First-principles data

formula	symmetry	case	method	result	expt.
manganese phosphorus triselenide	R3̄	structure relaxed with r2SCAN+rVV10	mTASK	calculated Eg^dir 2.51 eV	band gap 2.29 eV (295 K, optical transmission)
rhombohedral indium monoselenide	-	-	rVV10	heat of formation -0.48 eV atom⁻¹	formation enthalpy -118 kJ/mol (at 298 K)
antimony trifluoride	Ama2	-	r2SCANh	calculated Eg^dir 6.28 eV	-
potassium metasilicate	P2₁/c	-	DFT-PBEsol	calculated Eg^dir 3.95 eV	-